{"formula": "monoclinic AlNbO4", "case": "uniaxially strained by -0.75% along [010]", "xc": "HSE06", "calculated band gap [eV]": 5.25}
{"formula": "HgInTeI", "sg": "P3m1", "case": "+1.6% biaxial (0001) strain at constant perpendicular cell length", "xc": "DD-RSH-CAM", "calculated minimum vertical band gap [eV]": 1.504}
{"formula": "AuCuIn2Sn4", "sg": "P3m1", "xc": "r2SCAN", "formation energy [eV/atom]": 0.03}
{"formula": "Nb2WSe6", "sg": "C2/m", "xc": "r²SCAN+D3(BJ)", "density [g cm⁻³]": 7.144, "mean nearest-neighbour distance [angstrom]": 2.538, "unit-cell edge length a [angstrom]": 16.30, "b-axis lattice constant [angstrom]": 3.437, "unit-cell edge length c [angstrom]": 7.496, "conventional-cell β [degrees]": 111.0}
{"formula": "Mo3MnIr4", "sg": "Cmmm", "case": "using the V3MnIr4 cell parameters", "xc": "PBEsol+DMFT", "largest long-lived d-shell local moment in the paramagnetic state [μ_B]": 2.407, "largest unscreened (instantaneous) d-shell local moment [μ_B]": 2.946}
{"formula": "MnFeCo2As2", "sg": "Pmc21", "xc": "MACE-MPA-0 (machine-learned potential)", "remark": "without LO-TO splitting", "highest optical phonon frequency at Γ [cm-1]": 296}
{"formula": "FeSi-type MnSi", "xc": "vdW-DF-C09", "magnetic moment [μB/atom]": 0.48, "observed": "saturation moment per atom = 0.2 μB (below Curie temperature)"}
{"formula": "ordered CdTe0.75Se0.25", "sg": "P-43m", "xc": "PBEsol", "calculated band gap [eV]": 0.53}
{"formula": "Ca2LaInS4", "sg": "Cmmm", "xc": "r²SCANh", "remark": "doubtful: it includes the strain energy of another functional's geometry", "configurational energy (P2/m ordering taken as zero) [meV atom⁻¹]": -10.79}
{"formula": "ZrN", "sg": "P63/mmc", "xc": "r2SCAN", "V/N [Å³ per atom]": 12.3, "observed": "ZrN (Fm-3m): volume = 11.99 Å³/atom (diffraction)"}
{"formula": "1T-PtSe2", "case": "sheared by +1.8% between the [1-100] and [11-20] axes", "xc": "r²SCAN+D3(BJ)", "DOS within ~0.2 eV of E_F [states/eV per atom]": 0.156, "average v_F [10⁵ m/s]": 3.446, "elastic strain energy [meV atom⁻¹]": 1.341, "tangential stress [GPa]": 1.135}
{"formula": "SnSiO3", "sg": "Cmcm", "xc": "SevenNet-l3i5 (machine-learned potential)", "lowest zone-center optical phonon frequency (negative if imaginary) [cm-1]": 69.87}
{"formula": "PtAlIn", "sg": "P4/nmm", "case": "uniaxially strained by +2.25% along [100]", "xc": "r2SCAN", "unit-cell edge length c [angstrom]": 6.199, "density [g cm⁻³]": 9.533, "mean nearest-neighbour distance [angstrom]": 2.623, "minimum distance from Al to its nearest neighbors [angstrom]": 2.537, "largest Al–ligand distance in the first coordination shell [angstrom]": 2.569, "mean ε_trans [%]": -0.789}
{"formula": "KBa2PtO6", "sg": "P4/mmm", "xc": "r2SCAN", "formation energy [eV/atom]": -1.23}
{"formula": "TaIrCoCu", "sg": "F-43m", "xc": "vdW-DF2", "DOS within ~0.2 eV of E_F [states/eV per atom]": 0.355, "average v_F [10⁵ m/s]": 3.365}
{"formula": "ordered Zr0.8Ti0.2Se", "sg": "C2/m", "xc": "mBEEF", "DOS within ~0.2 eV of E_F [states/eV per atom]": 0.501}